Task: estimate the r²SCAN+D3(BJ) result for rhombohedral WSTe [R3m] (+2% biaxial strain in the (0001) plane).
Answer: out-of-plane strain normal to (0001) -1.036 %

Task: estimate the HSE06 result for orthorhombic WTa$_7$ [Cmmm] (remark: without LO-TO splitting).
Answer: highest Γ-point phonon frequency 174 1/cm

Task: estimate the HSE06 result for GaAl3N3P [Cm] (+3% biaxial strain in the (010) plane).
Answer: DOS near E$_F$ (about ±0.2 eV) 0.037 states/eV per atom, strain-induced change in total energy 21.69 meV/atom and average in-plane stress (σ$_{xx}$ + σ$_{yy}$)/2 (tensile > 0) 8.682 GPa

Task: estimate the PBEsol result for LaAg4 [I4/mmm].
Answer: DOS near E$_F$ (about ±0.2 eV) 0.424 states/eV per atom, Drude ħω_p (rms average over x, y and z) 4.864 eV, intraband plasma frequency ω$_p$ (E ∥ ab) 5.080 eV, c-axis unscreened plasma energy 4.401 eV, ρ × λ (directional average) 14.92 10⁻¹⁶ Ω m² and ρλ perpendicular to the c-axis 13.74 10⁻¹⁶ Ω m²

Task: estimate the r²SCAN result for GaAl4N5 [Immm] (+3% uniaxial strain along [010]).
Answer: minimum optical phonon frequency ω$_{min}$ at the Γ point (imaginary modes negative) 176.3 1/cm, orientation-averaged phonon thermal conductivity at 300 K 24.24 W m⁻¹ K⁻¹ and lattice thermal conductivity (κ$_{xx}$ + κ$_{yy}$ + κ$_{zz}$)/3 at 300 K with one isotope per element 24.36 W m⁻¹ K⁻¹

Task: estimate the r²SCAN result for YPd2Al [R-3m].
Answer: ρλ perpendicular to the c-axis 8.178 10⁻¹⁶ Ω m² and ρλ figure of merit for c-axis transport 16.38 10⁻¹⁶ Ω m²

Task: estimate the PET-OMat-S (machine-learned potential) result for tetragonal NiMoTa$_2$ [P4/mmm].
Answer: bulk modulus K 207 GPa

Task: estimate the PBEsol result for monoclinic Mg$_2$CaSr$_3$Se$_6$ [C2].
Answer: harmonic mean of the directional hole effective masses 0.401 m_0 and maximum phonon frequency at Γ (simulation cell) 234.8 1/cm

Q: What does r²SCAN give for tetragonal Al$_4$AuSi [P4/mmm]?
A: The DOS near E$_F$ (about ±0.2 eV) is 0.230 states/eV per atom.

Q: What does MACE-MPA-0 (machine-learned potential) give for tetragonal Ru$_3$Cr$_5$ [P4/mmm]?
A: The formation energy is 0.12 eV per atom.

Task: estimate the r²SCAN result for orthorhombic PtSnO$_4$ [Cmmm].
Answer: formation energy -1.24 eV per atom

When unstrained Li3TaO4 (C2/c) is measured, the volume is 9.43 Å³/atom (293 K, diffraction).
Q: What does PBEsol give for Li3TaO4 [C2/m] (+2% biaxial strain in the (001) plane)?
A: The volume is 9.6 Å³/atom.

Q: What does r²SCAN give for rhombohedral AlCu$_2$La [R$\bar{3}$m]?
A: The volume is 19.8 Å³/atom.

Q: What does LDA give for tetragonal PdPtHf$_4$ [P4/mmm]?
A: The minimum optical phonon frequency ω$_{min}$ at the Γ point (imaginary modes negative) is 63.47 1/cm.

Q: What does LDA give for monoclinic In$_4$NSbAs$_2$ [Pm] (remark: doubtful: it includes the strain energy of another functional's geometry)?
A: The formation energy is -0.02 eV per atom.

Task: estimate the r²SCAN result for rhombohedral Ba$_2$BN$_2$I [R$\bar{3}$m].
Answer: formation energy -1.56 eV per atom

Task: estimate the PBEsol result for trigonal RhBaO$_6$I [P312] (+2.25% shear strain between [11-20] and [0001]) (remark: without LO-TO splitting).
Answer: highest Γ-point phonon frequency 650 1/cm

Task: estimate the PBEsol result for tetragonal AsVO$_4$ [I4$_1$/amd].
Answer: minimum optical phonon frequency ω$_{min}$ at the Γ point (imaginary modes negative) -227.1 1/cm

Task: estimate the r²SCAN result for orthorhombic ZrS$_2$ [Pca2$_1$].
Answer: volume 20.2 Å³/atom

Task: estimate the PBEsol result for Ge4SSeTe2 [R-3m] (remark: without LO-TO splitting).
Answer: highest Γ-point phonon frequency 210 1/cm

Experiment gives MgCsCl3 (P63/mmc) a band gap of 8.5 eV.
Task: estimate the PBEsol result for cubic perovskite MgCsCl$_3$ [Pm$\bar{3}$m].
Answer: calculated E$_{gap}$ 4.12 eV

Q: What does LDA give for monoclinic WNbS$_4$ [C2/m]?
A: The formation energy is -1.07 eV per atom.

Q: What does r²SCAN give for rhombohedral Ga$_2$PdY [R$\bar{3}$m]?
A: The DOS near E$_F$ (about ±0.2 eV) is 0.416 states/eV per atom, the avg. Fermi velocity v$_F$ is 5.957 10⁵ m/s, the Drude ħω_p (rms average over x, y and z) is 4.772 eV, the intraband plasma frequency ω$_p$ (E ∥ ab) is 5.438 eV, the c-axis unscreened plasma energy is 3.030 eV and the ρ × λ (directional average) is 15.24 10⁻¹⁶ Ω m².

Task: estimate the vdW-DF-cx result for tetragonal Sn$_2$NiPd [P4/mmm] (remark: doubtful: it includes the strain energy of another functional's geometry).
Answer: formation energy -0.24 eV per atom

Task: estimate the SevenNet-l3i5 (machine-learned potential) result for rhombohedral Ni$_3$Ca$_2$As [R$\bar{3}$m].
Answer: bulk modulus K 102 GPa

Q: What does r²SCAN give for tetragonal Ti$_2$NbHfN$_4$ [I4/mmm]?
A: The DOS near E$_F$ (about ±0.2 eV) is 0.440 states/eV per atom.

Q: What does HSE06 give for tetragonal Cu$_2$Ti$_3$ [I4/mmm] (on the lattice of Zr3Cu2)?
A: The DOS near E$_F$ (about ±0.2 eV) is 0.835 states/eV per atom.

In experiments on unstrained GaSb (F-43m), the thermal conductivity is 32 W/(m K).
Task: estimate the PBEsol result for zinc-blende GaSb (+1.5% biaxial strain in the (110) plane).
Answer: minimum optical phonon frequency ω$_{min}$ at the Γ point (imaginary modes negative) 211.8 1/cm, orientation-averaged phonon thermal conductivity at 300 K 29.93 W m⁻¹ K⁻¹ and lattice thermal conductivity (κ$_{xx}$ + κ$_{yy}$ + κ$_{zz}$)/3 at 300 K with one isotope per element 30.65 W m⁻¹ K⁻¹

Task: estimate the PBEsol result for Ti3Zn2CuGa6 [C2/m].
Answer: bulk modulus K 123 GPa

Q: What does CHGNet 0.3.0 (machine-learned potential) give for orthorhombic Ni$_8$V$_3$Nb [Immm] (-0.5% biaxial strain in the (001) plane)?
A: The minimum optical phonon frequency ω$_{min}$ at the Γ point (imaginary modes negative) is -79.59 1/cm.

Task: estimate the r²SCAN result for tetragonal CdNaSb [P4/nmm].
Answer: formation energy -0.43 eV per atom

Task: estimate the r²SCAN result for cubic Ni$_7$Co [Fm$\bar{3}$m] (on the lattice of CoIr7).
Answer: average nearest-neighbour interatomic distance 2.702 Å and ⟨d⟩ from the Ni site to its 12 NNs 2.702 Å